When hexagonal Ti₂SbN (space group P6₃/mmc, no. 194) is calculated with r2SCAN, the volume is 14.5 A^3/atom.

We ran r2SCAN on α-Sn (space group Fd3̄m, no. 227) and found that its volume is 35.4 A^3/atom. Experiment gives it a volume of 34.19 Å³/atom (diffraction).

We ran r2SCAN+U on hexagonal MnMoO₄ (space group P6₃mc, no. 186) and found that its volume is 27.5 A^3/atom. Experimentally, MnMoO4 (C2/m) has a volume of 14.23 Å³/atom (diffraction).

We ran HSE06 on half-Heusler YPtSb and found that its volume is 23.6 A^3/atom. Experimentally, it has a volume of 23.05 Å³/atom (diffraction).

We ran r2SCAN on rhombohedral Li₉U₂S₈ (space group R3̄m, no. 166) and found that its volume is 18.9 A^3/atom.

When Cr2VO5 (space group Cc) is calculated with r2SCAN, the volume is 9.9 A^3/atom.

When LiMnSb (space group P4222) is calculated with r2SCAN, the volume is 22.3 A^3/atom.

When tetragonal YCo₂As₂ (space group I4/mmm, no. 139) is calculated with PBE, the volume is 15.9 A^3/atom.

We ran r2SCAN on orthorhombic KMnCl₃ (space group Pnma, no. 62) and found that its volume is 24.5 A^3/atom.

When NaMn2O3(OH) (space group P-1) is calculated with r2SCAN+U+rVV10, the volume is 9.9 A^3/atom.

We ran PBE on hexagonal Tb₃W₂B₁₀ (space group P6/mmm, no. 191) and found that its volume is 10.5 A^3/atom.

We ran r2SCAN on U2Re2Os (space group Cmcm) and found that its volume is 17.4 A^3/atom.

When hexagonal Mg₂Cu₄ZnPb (space group P6₃/mmc, no. 194) is calculated with r2SCAN, the volume is 15.4 A^3/atom.

We ran r2SCAN on tetragonal Tl(PF₆)Ar₂ (space group P4/mbm, no. 127) and found that its volume is 21.1 A^3/atom.

When SiC2F5 (space group P-1) is calculated with r2SCAN+rVV10, the volume is 13.6 A^3/atom.

We ran vdW-DF-cx on trigonal LuAgTe₂ (space group P3m1, no. 156) and found that its volume is 29.9 A^3/atom.

When LiNbO3-type FeScO₃ is calculated with PBE, the volume is 11.0 A^3/atom.

We ran r2SCAN on monoclinic Cs₂Rb₂IrO₄ (space group C2/m, no. 12) and found that its volume is 22.9 A^3/atom.

When orthorhombic KPdCrF₆ (space group Pmmm, no. 47) is calculated with r2SCAN+U, the volume is 15.1 A^3/atom.

We ran PBE on rhombohedral La₂CoFeO₆ (space group R3̄, no. 148) and found that its volume is 11.6 A^3/atom.

When rhombohedral Rb₄NiPd₃F₁₂ (space group R3̄m, no. 166) is calculated with r2SCAN+U, the volume is 15.2 A^3/atom.

We ran PBE on orthorhombic NiP₂ (space group Pnma, no. 62) and found that its volume is 15.1 A^3/atom. In experiments on NiP2 (C2/c), the volume is 14.59 Å³/atom (diffraction).

We ran r2SCAN on NiMn2Cr2Se6 (space group R-3) and found that its volume is 19.6 A^3/atom.

When ScZrGe2 (space group Pmc21) is calculated with r2SCAN, the volume is 18.9 A^3/atom.

When orthorhombic Sr₃GeO (space group Pnma, no. 62) is calculated with PBE, the volume is 26.3 A^3/atom. Experimentally, Sr3GeO (Pnma) has a volume of 25.73 Å³/atom (diffraction).

When rhombohedral Ti₃Fe₉Si₄ (space group R3̄m, no. 166) is calculated with r2SCAN, the volume is 11.1 A^3/atom.

We ran r2SCAN+U on orthorhombic CrNbO₄ (space group Cmmm, no. 65) and found that its volume is 10.8 A^3/atom.

We ran r2SCAN on BaZnGe (space group P-6m2) and found that its volume is 27.5 A^3/atom. Experimentally, BaZnGe (P63/mmc) has a volume of 27.68 Å³/atom (diffraction).

We ran r2SCAN+U+rVV10 on monoclinic CaMn₂O₄ (space group P2₁/m, no. 11) and found that its volume is 12.2 A^3/atom. In the lab, CaMn2O4 (Pbcm) shows a volume of 10.64 Å³/atom (2 K, diffraction).

We ran r2SCAN+rVV10 on monoclinic TeI₂ (space group P2₁/c, no. 14) and found that its volume is 39.5 A^3/atom.

When tetragonal Na₂PdH₄ (space group I4/mmm, no. 139) is calculated with PBE, the volume is 13.5 A^3/atom.

When orthorhombic Cs₃TaTe₅ (space group Cmc2₁, no. 36) is calculated with r2SCAN, the volume is 41.5 A^3/atom.